Calculated properties

- Sc₄CSeS₂ [Cmmm]: r2SCAN D_calc 4.073 g cm⁻³, mean nearest-neighbour distance 2.453 Å, a 7.398 Å, b 10.31 Å, cell length c 3.582 Å, average bond length from Se to its 6 closest atoms 2.817 Å
- tetragonal strontium titanate: HSE06 D_calc 5.146 g cm⁻³, mean nearest-neighbour distance 2.100 Å, a 5.510 Å, cell length c 7.800 Å, average bond length from Sr to its 8 closest atoms 2.729 Å [measured: a = 5.507, c = 7.796 Å (50 K); SrTiO3 (Pm-3m): density 5.1 g/cm³]
- PtLaSiGe [Amm2]: r2SCAN D_calc 8.837 g cm⁻³, mean nearest-neighbour distance 2.660 Å, a 4.351 Å, b 4.400 Å, cell length c 17.07 Å, average bond length from Ge to its 3 closest atoms 2.496 Å
- Mg2GaAl2InO8 [Cm]: HSE06 D_calc 4.741 g cm⁻³, mean nearest-neighbour distance 1.912 Å, a 10.17 Å, b 5.869 Å, cell length c 5.906 Å, cell angle beta (conventional cell) 124.4 °
- Sn₂CaP₂ [R3̄m]: r²SCAN+rVV10 D_calc 4.644 g cm⁻³, mean nearest-neighbour distance 2.739 Å, average bond length from Sn to its 3 closest atoms 2.689 Å
- U2Sb2BiAs [P-4m2]: PBEsol D_calc 11.09 g cm⁻³, mean nearest-neighbour distance 3.026 Å, average bond length from Bi to its 12 closest atoms 3.278 Å, average bond length from As to its 12 closest atoms 3.278 Å
- Pt₃Rh₂Cr [Cm]: PBEsol D_calc 16.73 g cm⁻³, mean nearest-neighbour distance 2.611 Å, a 10.03 Å, b 2.700 Å, cell length c 6.417 Å, cell angle beta (conventional cell) 105.7 °
- BaSrGa2F10 [C2]: HSE06 D_calc 3.946 g cm⁻³, mean nearest-neighbour distance 1.972 Å, a 9.441 Å, b 6.833 Å, cell length c 7.957 Å, cell angle beta (conventional cell) 114.7 °